Calculations on ordered Ba0.8Ca0.2F2 (I4/m, #87) with PET-MAD-S 1.6 (machine-learned potential) yield a Voigt–Reuss–Hill shear modulus of 27.05 GPa, an E_Hill of 71.09 GPa, a C11 of 98.90 GPa, a C12 of 45.44 GPa, a C13 of 45.85 GPa and a C33 of 102.3 GPa.
With DFT-r2SCAN, we obtain for BaSrCrNbO6 (F-43m, #216) (remark: not the ground state) a Voigt–Reuss–Hill shear modulus of 111.7 GPa, an E_Hill of 277.0 GPa, a largest single-site spin moment (m_max) of 2.767 μ_B, a VRH Poisson's ratio of 0.240, a longitudinal wave velocity of the polycrystalline aggregate of 7.323 km/s and a S-wave velocity of the polycrystalline material of 4.282 km/s.
With PET-MAD-S 1.6+D3(BJ) (machine-learned potential), we obtain for FrSnAs (P6_3mc, #186) a Voigt–Reuss–Hill shear modulus of 15.26 GPa, an E_Hill of 38.89 GPa, a C11 of 51.80 GPa, a C12 of 22.69 GPa, a C13 of 15.43 GPa and a C33 of 48.35 GPa.
With DFT-PBEsol, we obtain for Ta3Pd (Pm-3n, #223) a Voigt–Reuss–Hill shear modulus of 92.65 GPa, an E_Hill of 244.4 GPa, a C11 of 431.1 GPa, a C12 of 121.9 GPa, a C44 of 64.91 GPa and a highest Γ-point phonon frequency of the simulation cell of 247.0 cm^-1.
With Stillinger-Weber (force field), we obtain for Zn2CdHg4STe6 (Cm, #8) a Voigt–Reuss–Hill shear modulus of 17.27 GPa, an E_Hill of 46.34 GPa, a highest Γ-point phonon frequency of the simulation cell of 379.6 cm^-1, an enthalpy of mixing ΔH_mix from the Cm end members Cd3Hg4STe6 and Zn3Hg4STe6 of 6.342 meV/atom, a VRH Poisson's ratio of 0.342 and a longitudinal wave velocity of the polycrystalline aggregate of 3.173 km/s.
With DFT (LDA), we obtain for SnS2 (Fd-3m) a Voigt–Reuss–Hill shear modulus of 28.76 GPa, an E_Hill of 70.80 GPa, a C11 of 71.47 GPa, a C12 of 30.01 GPa, a C44 of 35.82 GPa and a VRH Poisson's ratio of 0.231.
With PET-OMAD-S (machine-learned potential), we obtain for Hf3Rh2CuGaAl2 (Amm2, #38) a Voigt–Reuss–Hill shear modulus of 57.70 GPa, an E_Hill of 152.5 GPa, a VRH Poisson's ratio of 0.321, a longitudinal wave velocity of the polycrystalline aggregate of 4.558 km/s, a S-wave velocity of the polycrystalline material of 2.338 km/s and a θ_D from the mean sound velocity of 308.0 K.
With MACE-MPA-0 (machine-learned potential), we obtain for ScFeCo2Sb2 (Pmn2_1, #31) a Voigt–Reuss–Hill shear modulus of 45.48 GPa, an E_Hill of 120.8 GPa, a VRH Poisson's ratio of 0.329, a longitudinal wave velocity of the polycrystalline aggregate of 4.969 km/s, a S-wave velocity of the polycrystalline material of 2.511 km/s and a θ_D from the mean sound velocity of 321.4 K.
Calculations on MgCu2Se2 (R-3m) with MACE-MPA-0 (machine-learned potential) yield a Voigt–Reuss–Hill shear modulus of 29.52 GPa, an E_Hill of 77.78 GPa, a C11 of 105.3 GPa, a C12 of 51.82 GPa, a C13 of 43.28 GPa and a C33 of 158.8 GPa.
Calculations on Au3AgIn5 (I-4m2, #119) with PET-OMat-S (machine-learned potential) yield a Voigt–Reuss–Hill shear modulus of 13.42 GPa, an E_Hill of 37.17 GPa, a C11 of 76.32 GPa, a C12 of 38.65 GPa, a C13 of 45.40 GPa and a C33 of 71.63 GPa.
With MACE-MPA-0 (machine-learned potential), we obtain for ScRuCo2C (P4/mmm, #123) a Voigt–Reuss–Hill shear modulus of 86.22 GPa, an E_Hill of 222.3 GPa, a C11 of 289.0 GPa, a C12 of 130.7 GPa, a C13 of 102.0 GPa and a C33 of 332.3 GPa.
Calculations on TiN with SevenNet-l3i5 (machine-learned potential) yield a Voigt–Reuss–Hill shear modulus of 140.2 GPa, an E_Hill of 362.3 GPa, a C11 of 509.6 GPa, a C12 of 180.6 GPa, a C44 of 126.0 GPa and a VRH Poisson's ratio of 0.292. As measured, it has a shear modulus of 176.2 GPa, a Young's modulus of 343 GPa, a C11 of 625 GPa (cubic), a C12 of 165 GPa (cubic), a C44 of 163 GPa (cubic) and a Poisson's ratio of 0.25.
Calculations on In2Al5GaP6Sb2 (Cm, #8) with PET-OMAD-S (machine-learned potential) yield a Voigt–Reuss–Hill shear modulus of 30.01 GPa, an E_Hill of 78.44 GPa, a highest Γ-point phonon frequency of the simulation cell of 424.2 cm^-1, an enthalpy of mixing ΔH_mix from the P3m1 end members InGa3P3Sb and InAl3P3Sb of 5.074 meV/atom, a VRH Poisson's ratio of 0.307 and a theoretical Vickers hardness (H_v, empirical model) of 4.532 GPa.
Calculations on PtAgCu2 (P4/mmm) with EAM (force field) (remark: doubtful: it relaxed to a cell whose proportions differ from the given one's by over 8%) yield a Voigt–Reuss–Hill shear modulus of 47.91 GPa, an E_Hill of 128.2 GPa, a C11 of 212.2 GPa, a C12 of 75.67 GPa, a C13 of 112.3 GPa and a C33 of 165.3 GPa.
With PET-OMat-S (machine-learned potential), we obtain for Ba4Ni7PtP12 (P-1) a Voigt–Reuss–Hill shear modulus of 34.95 GPa, an E_Hill of 91.10 GPa, a highest Γ-point phonon frequency of the simulation cell of 435.3 cm^-1, an enthalpy of mixing ΔH_mix from the P21/c end members BaPt2P3 and BaNi2P3 of 0.045 meV/atom, a VRH Poisson's ratio of 0.303 and a longitudinal wave velocity of the polycrystalline aggregate of 4.899 km/s.
With DFT-HSE06, we obtain for Fr3KBr4 (Cmmm) a Voigt–Reuss–Hill shear modulus of 5.40 GPa, an E_Hill of 13.94 GPa, a VRH Poisson's ratio of 0.291, a longitudinal wave velocity of the polycrystalline aggregate of 2.047 km/s, a S-wave velocity of the polycrystalline material of 1.111 km/s and a θ_D from the mean sound velocity of 101.0 K.
Calculations on Gd6MoO12 (R-3, #148) with DFT-PBEsol yield a Voigt–Reuss–Hill shear modulus of 65.07 GPa, an E_Hill of 170.3 GPa, a C11 of 233.7 GPa and a C12 of 119.6 GPa.
Calculations on ZrSiO4 (I41/amd) with rigid-ion Morse (force field) yield a Voigt–Reuss–Hill shear modulus of 118.3 GPa, an E_Hill of 307.2 GPa, a C11 of 527.9 GPa, a C12 of 113.2 GPa, a C13 of 137.6 GPa and a C33 of 460.3 GPa. Experiment gives it a shear modulus of 109 GPa (zircon, single crystal, 298 K, isotropic average, nonmetamict), a Young's modulus of 206 GPa (zircon), a C11 of 426.8 GPa (single crystal, 295 K, adiabatic), a C12 of 69.2 GPa (zircon), a C13 of 154.2 GPa (zircon, single crystal, set ii of three) and a C33 of 489.6 GPa (zircon).
Calculations on Sn2Ge3Se2Te3 (R3m, #160) with MACE-MPA-0 (machine-learned potential) yield a Voigt–Reuss–Hill shear modulus of 10.13 GPa, an E_Hill of 26.84 GPa, a C11 of 63.99 GPa, a C12 of 20.91 GPa, a C13 of 18.98 GPa and a C33 of 21.72 GPa.
With DFT-PBEsol, we obtain for cubic BaSnO3 (Pm-3m, #221) a Voigt–Reuss–Hill shear modulus of 96.70 GPa, an E_Hill of 239.2 GPa, a VRH Poisson's ratio of 0.237, a longitudinal wave velocity of the polycrystalline aggregate of 6.235 km/s, a S-wave velocity of the polycrystalline material of 3.663 km/s and a θ_D from the mean sound velocity of 501.4 K. Experimentally, it has a shear modulus of 99.9 GPa (ceramic, 298 K, 95% dense), a Young's modulus of 244 GPa (ceramic, 298 K, 95% dense), a Poisson's ratio of 0.221 (polycrystal, 95% dense, ultrasonic pulse-echo), a longitudinal speed of sound of 6.37 km/s (at 95% of full density, at room temperature, by ultrasonic pulse-echo, on a polycrystal), a transverse speed of sound of 3333 m/s (cubic, single crystal, 298 K, flux-grown) and a Debye temperature of 522 K (cubic, ceramic, from elastic constants).
With SevenNet-l3i5 (machine-learned potential), we obtain for Li3TaO4 (Pmn2_1, #31) a Voigt–Reuss–Hill shear modulus of 28.37 GPa, an E_Hill of 73.16 GPa, a VRH Poisson's ratio of 0.289, a longitudinal wave velocity of the polycrystalline aggregate of 4.519 km/s, a S-wave velocity of the polycrystalline material of 2.460 km/s and a θ_D from the mean sound velocity of 359.2 K.
With SevenNet-l3i5 (machine-learned potential), we obtain for SrAg2GeS4 (Pmn2_1, #31) a Voigt–Reuss–Hill shear modulus of 8.98 GPa, an E_Hill of 25.19 GPa, a VRH Poisson's ratio of 0.402, a longitudinal wave velocity of the polycrystalline aggregate of 3.624 km/s, a S-wave velocity of the polycrystalline material of 1.468 km/s and a θ_D from the mean sound velocity of 169.0 K.
Calculations on Zr2Zn3Al2Sn (F222) with SevenNet-l3i5 (machine-learned potential) yield a Voigt–Reuss–Hill shear modulus of 32.61 GPa, an E_Hill of 87.64 GPa, a highest Γ-point phonon frequency of the simulation cell of 288.6 cm^-1, an enthalpy of mixing ΔH_mix from the Pmmm end members Zr2Zn3Al3 and Zr2Zn3Sn3 of -9.358 meV/atom, a VRH Poisson's ratio of 0.344 and a longitudinal wave velocity of the polycrystalline aggregate of 4.607 km/s.
With DFT-r2SCAN, we obtain for Cr2Hf2C3 (R3m, #160) (remark: doubtful) a Voigt–Reuss–Hill shear modulus of 117.6 GPa, an E_Hill of 291.7 GPa, a C11 of 395.2 GPa, a C12 of 108.3 GPa, a C13 of 106.8 GPa and a C33 of 271.8 GPa.
With PET-MAD-S 1.6 (machine-learned potential), we obtain for YCuSi3 (P2/m, #10) a Voigt–Reuss–Hill shear modulus of 67.40 GPa, an E_Hill of 165.2 GPa, a VRH Poisson's ratio of 0.226, a longitudinal wave velocity of the polycrystalline aggregate of 6.413 km/s, a S-wave velocity of the polycrystalline material of 3.818 km/s and a θ_D from the mean sound velocity of 489.4 K.
Calculations on Mg2CdZnTe4 (R3m, #160) with MACE-MPA-0 (machine-learned potential) yield a Voigt–Reuss–Hill shear modulus of 13.42 GPa, an E_Hill of 35.88 GPa, a C11 of 57.87 GPa, a C12 of 27.19 GPa, a C13 of 23.43 GPa and a C33 of 66.02 GPa.
Calculations on Mn3Cr3Fe5Si5 (R3m) with MACE-MPA-0 (machine-learned potential) yield a Voigt–Reuss–Hill shear modulus of 95.65 GPa, an E_Hill of 243.6 GPa, a highest Γ-point phonon frequency of the simulation cell of 376.3 cm^-1, an enthalpy of mixing ΔH_mix from the Pm-3m end members Mn3Fe8Si5 and Mn3Cr8Si5 of -21.55 meV/atom, a VRH Poisson's ratio of 0.273 and a longitudinal wave velocity of the polycrystalline aggregate of 6.671 km/s.
With MACE-MPA-0 (machine-learned potential), we obtain for W2Ru4IrPt (Amm2) a Voigt–Reuss–Hill shear modulus of 179.2 GPa, an E_Hill of 462.4 GPa, a highest Γ-point phonon frequency of the simulation cell of 218.0 cm^-1, an enthalpy of mixing ΔH_mix from the Cmcm end members WRu2Ir and WRu2Pt of 0.169 meV/atom, a VRH Poisson's ratio of 0.290 and a longitudinal wave velocity of the polycrystalline aggregate of 6.071 km/s.
With PET-OMat-S (machine-learned potential), we obtain for AlIn3Ga2Te6 (Cm, #8) a Voigt–Reuss–Hill shear modulus of 17.23 GPa, an E_Hill of 44.81 GPa, a highest Γ-point phonon frequency of the simulation cell of 197.7 cm^-1, an enthalpy of mixing ΔH_mix from the C2/m end members In2GaTe3 and Al2GaTe3 of -2.068 meV/atom, a VRH Poisson's ratio of 0.300 and a longitudinal wave velocity of the polycrystalline aggregate of 3.135 km/s.
Calculations on LiSrSb (P4/nmm) with HSE12 yield a Voigt–Reuss–Hill shear modulus of 26.09 GPa, an E_Hill of 63.00 GPa, a C11 of 77.94 GPa, a C12 of 13.73 GPa, a C13 of 23.82 GPa and a C33 of 48.41 GPa.
With PET-OMat-S (machine-learned potential), we obtain for Ir4Cu3Pd (C222, #21) a Voigt–Reuss–Hill shear modulus of 90.77 GPa, an E_Hill of 241.9 GPa, a highest Γ-point phonon frequency of the simulation cell of 235.2 cm^-1, an enthalpy of mixing ΔH_mix from the I41/amd end members IrCu and IrPd of -9.408 meV/atom, a VRH Poisson's ratio of 0.332 and a longitudinal wave velocity of the polycrystalline aggregate of 4.731 km/s.
Calculations on double perovskite NaBa2O6I with WC yield a Voigt–Reuss–Hill shear modulus of 55.71 GPa, an E_Hill of 137.0 GPa, a C11 of 166.9 GPa, a C12 of 43.31 GPa, a C44 of 51.98 GPa and a VRH Poisson's ratio of 0.230.